Computed values

PBEsol run on Bi2ClInSe4 in C2/m finished: calculated direct band gap = 1.247 eV
HSE06+D3 run on CdI2-type hafnium(IV) selenide, uniaxially strained by +1.5% along [0001] finished: calculated direct band gap = 2.240 eV, directionally averaged hole effective mass (harmonic mean) = 0.264 m_e, E_strained − E_unstrained = 0.259 meV atom⁻¹, uniaxial stress (tension positive) = 0.310 GPa [measured: unstrained HfSe2 (1T, P-3m1): smallest direct gap 2.02 eV (reflectivity)]
HSE06 run on Li3TaSe4 in I-42m finished: calculated direct band gap = 3.410 eV, directionally averaged hole effective mass (harmonic mean) = 1.304 m_e
HSE06 run on zinc tin antimonide in I-42d, -1% isotropic strain within the (110) plane finished: calculated direct band gap = 0.509 eV, E_strained − E_unstrained = 1.977 meV atom⁻¹, average in-plane normal stress (+ tensile, − compressive) = -1.011 GPa [measured: unstrained ZnSnSb2 (chalcopyrite, I-42d): band gap 0.4 eV (298 K)]
r2SCAN run on lanthanum(III) fluoride in P63/mmc finished: calculated direct band gap = 6.956 eV [measured: LaF3 (P-3c1): band gap 9.7 eV]
HSE06 run on CsBrCl6 in C2/m finished: calculated direct band gap = 2.914 eV
PBEsol run on AlAs5Ga4 in I-4 finished: calculated direct band gap = 0.695 eV [measured: Al0.2Ga0.8As (alloy, F-43m): band gap 1.7 eV (film, host layers of quantum well solar cell)]
HSE06+D3(BJ) run on O11Sc2Si4 in P-1, pressurized to 1.5 GPa finished: calculated direct band gap = 6.018 eV
PBEsol run on scheelite-type CaMoO4 in I41/a, -2% biaxial strain in the (001) plane finished: calculated direct band gap = 3.358 eV [measured: unstrained CaMoO4 (I41/a): band gap 3.87 eV (powder, optical band gap)]
HSE06 run on Na2Sb2Th in P-3m1, sheared by +2.25% between the [1-100] and [11-20] axes (remark: doubtful: the k-points may have missed a band edge, or a crossing of bands) finished: calculated direct band gap = 1.602 eV
PBE0@PBE run on LiRbSe in P4/nmm, uniaxially strained by -1.2% along [100] finished: calculated direct band gap = 4.155 eV
GW (G0W0 from PBE) run on F3HgK in Pm-3m finished: calculated direct band gap = 5.264 eV
evGW0@PBEsol run on CdGeK2Te4 in I-42m finished: calculated direct band gap = 1.868 eV
HSE06 run on GeMoSi in P3212, -1.5% isotropic strain within the (11-20) plane finished: calculated direct band gap = 0.904 eV
DD-r²SCANH run on C4H8I4Sn in P-421c, +0.5% isotropic strain within the (110) plane finished: calculated direct band gap = 5.627 eV
r2SCAN run on CdGeMg2S4 in Cm (remark: doubtful: the gap is so narrow that the bands may be crossed or inverted) finished: calculated direct band gap = 0.901 eV